First-principles data

KSmS₂ (#166) by HSE06 hybrid DFT => maximum local spin moment 5.156 μ_B
Na₂CuF₄ (#14) by PBEsol+U => maximum local spin moment 0.787 μ_B
CaMn₃SiGe₃O₁₂ (#148) by MS1 (remark: not the ground state) => maximum local spin moment 4.575 μ_B
Rh2Pd7 (Fmmm) by DFT-LDA (remark: doubtful: the smearing may have much effect on the result) => maximum local spin moment 0.000 μ_B
MnAgF6 (R-3), on the lattice of ReAgF6 by HSE06 hybrid DFT => maximum local spin moment 2.928 μ_B
Hf₃NbCu₄ (#123) by r2SCAN meta-GGA (remark: doubtful) => maximum local spin moment 0.444 μ_B
BaEuCu₂Se₂F₂ (#99), -2% biaxial strain parallel to (001) by r2SCAN meta-GGA => maximum local spin moment 6.561 μ_B
cupric bromide (#205) by r2SCAN meta-GGA (remark: doubtful) => maximum local spin moment 0.445 μ_B [experimental value: CuBr2 (C2/m): ordered moment 0.39 μB (for Cu, at 1.8 K, by neutron diffraction, on a powder)]
RaCrS₂ (#129) by HISS => maximum local spin moment 3.488 μ_B
Ca₂Co₂CuO₅ (#38), -1% biaxial strain parallel to (001) by DFT (PBEsol) => maximum local spin moment 1.441 μ_B
BaCrF₆ (#166), ferromagnetic (101̄1) planes stacked antiferromagnetically by r2SCAN meta-GGA => maximum local spin moment 2.010 μ_B
CdCr₂SnO₆ (#146) by WC => maximum local spin moment 2.586 μ_B
copper iron disulfide (#82), +1.5% [001] uniaxial strain by HSE06 hybrid DFT (remark: doubtful: the cell may not be fully relaxed) => maximum local spin moment 3.614 μ_B [experimental value: unstrained CuFeS2 (chalcopyrite, tetragonal, I-42d): ordered moment 3.85 μB (for Fe, powder neutron diffraction)]
plutonium(III) oxysulfide (#164), +2.4% strain along the [0001] axis, no transverse cell relaxation by r2SCAN meta-GGA => maximum local spin moment 4.956 μ_B, strain energy Es 5.008 meV/atom, stress along the uniaxial loading direction (positive for tension) 4.005 GPa
Mn₂Ag₂AsS₆ (#5) by HSE06 hybrid DFT (remark: doubtful: the cells may differ in a second way, such as a distortion that only some of them made, so their differences needn't come from the stated change) => maximum local spin moment 3.689 μ_B
CrVO4-type PVO₄, moments aligned ↑↑↓↓ by SCAN => maximum local spin moment 1.846 μ_B, E − E(FM start) -13.64 meV per V atom [experimental value: PVO4 (Cmcm): ordered moment 0.8 μB (for V, at 2 K, by neutron diffraction, on a powder)]